Q: What does MACE-MPA-0 (machine-learned potential) give for trigonal Cr₃Mo₄TiN₈ [#156] ((0001) in-plane biaxial strain of -4.5%)?
A: The volume is 8.9 Å³ per atom.

In the lab, MoS2 (P63/mmc) at ambient pressure shows a highest zone-centre phonon of 470 cm⁻¹ (300 K, infrared reflectivity).
Task: estimate the PBE+D3(BJ) result for 3R-molybdenum disulphide (under 4 GPa pressure) (remark: without LO-TO splitting).
Answer: top optical phonon 470 cm⁻¹

Q: What does r²SCAN give for rhombohedral AlInZn₃O₆ [#160] (+1% (0001) biaxial strain, out-of-plane dimension fixed)?
A: The mean distance to the nearest neighbour is 1.962 Å, the shortest distance from O to its first shell of neighbours is 1.876 Å and the longest distance from O to its first shell of neighbours is 2.195 Å.

Task: estimate the PBEsol result for MgZnO2 [C2/m].
Answer: energy of formation -2.11 eV per atom

Q: What does PBE give for Ba2TiRuO6 [P4/mmm] (at 4 GPa) (remark: doubtful)?
A: The net moment is 0.07 μB per atom.

Q: What does HSE06@PBE give for hexagonal AlBNP [#187] (+3% [11̄00]/[112̄0] shear strain) (remark: doubtful: the k-points may have missed a band edge, or a crossing of bands)?
A: The computed band gap is 1.40 eV.

Q: What does r²SCAN give for monoclinic CuAgZr₄ [#12] ((010) in-plane biaxial strain of +0.75%)?
A: The lattice constant a is 12.04 Å, the lattice constant b is 3.227 Å, the lattice constant c is 6.577 Å, the density is 7.238 g/cm³, the mean distance to the nearest neighbour is 2.921 Å and the shortest distance from Cu to its first shell of neighbours is 2.897 Å.

Task: estimate the LDA result for tetragonal NbTaAl₂Sr₄O₁₂ [#139] (remark: doubtful).
Answer: hole mass (harmonic mean over directions) 1.374 m_e

Task: estimate the PBE result for orthorhombic NbHf₃O₈ [#38] ((001) in-plane biaxial strain of +0.75%).
Answer: energy relative to the unstrained cell 2.123 meV/atom and mean in-plane stress, positive in tension 4.053 GPa

Experimentally, unstrained HfO2 (P21/c) has a volume of 11.53 Å³/atom (diffraction).
Task: estimate the optB88-vdW result for tetragonal hafnia (+3% uniaxial deformation along [100]).
Answer: volume 11.2 Å³ per atom

Q: What does PBEsol+U give for cubic Hf₃SiO₈ [#215]?
A: The computed band gap is 4.27 eV.

Q: What does MACE-MPA-0+D3(BJ) (machine-learned potential) give for Mo2SSe3 [Pmn21] (-2.4% biaxial strain in the (001) plane)?
A: The energy relative to the unstrained cell is 18.26 meV/atom and the mean in-plane stress, positive in tension is -6.428 GPa.

When SiO2 (P3121) is measured, the band gap is 9.0 eV (quartz, approximate).
Q: What does PBE0@PBE give for α-quartz SiO2 [P3121]?
A: The computed band gap is 8.44 eV.

Q: What does PET-OMat-S (machine-learned potential) give for trigonal ordered Hg₀.₅Zn₀.₅S [#156]?
A: The volume is 23.4 Å³ per atom.

Q: What does PBEsol give for tetragonal TiHf₂O₆ [#139] (under 12 GPa pressure)?
A: The change in volume is -4.019 %.

Task: estimate the LDA result for hexagonal germanium carbide [#194].
Answer: volume 15.6 Å³ per atom

Task: estimate the PBEsol result for hexagonal CuCo [#194].
Answer: density of states within about 0.2 eV of the Fermi level 1.051 states/eV per atom, mean Fermi velocity 3.088 10⁵ m/s, spin polarisation near the Fermi level -66.77 % and largest spin moment on one atom 1.526 μB

Task: estimate the PET-OMat-S+D3(BJ) (machine-learned potential) result for trigonal AlGa₅N₆ [#156] ((0001) in-plane biaxial strain of -0.5%).
Answer: energy relative to the unstrained cell 0.741 meV/atom and mean in-plane stress, positive in tension -2.131 GPa

Q: What does PBEsol give for a free-standing 2D crystal of InSbS₃ (remark: doubtful)?
A: The electron affinity is 4.76 eV.

Q: What does PBE give for HfTaNbTiO8 [Cmm2]?
A: The density of states within about 0.4 eV of the Fermi level is 0.424 states/eV per atom, the spin polarisation near the Fermi level is 60.86 % and the largest spin moment on one atom is 0.742 μB.

Task: estimate the r2SCAN+rVV10 result for trigonal ordered GaTe₀.₅Se₀.₅ [#164] (+1.5% uniaxial deformation along [11̄00]).
Answer: lowest optical phonon at the zone centre (negative if imaginary) 24.31 cm⁻¹

Task: estimate the PET-OMAD-S (machine-learned potential) result for hexagonal MoNbHf₂N₄ [#187] ((0001) in-plane biaxial strain of +1%).
Answer: volume 10.8 Å³ per atom

Task: estimate the PBE result for rhombohedral LuAP [#160] ((0001) in-plane biaxial strain of -3%) (remark: doubtful).
Answer: longest distance from O to its first shell of neighbours 1.914 Å

Q: What does PBE+U give for a free-standing 2D crystal of Cr₄S₃OBr₄ (biaxial in-plane strain ε = +0.5%)?
A: The largest spin moment on one atom is 3.220 μB.